Hg2NI (P63/mmc): theory against experiment

Lattice constant a
- calculated, HSE06: 6.79 Å
- expt.: 6.73 Å (diffraction)

Lattice constant c
- calculated, HSE06: 11.41 Å
- expt.: 11.45 Å (diffraction)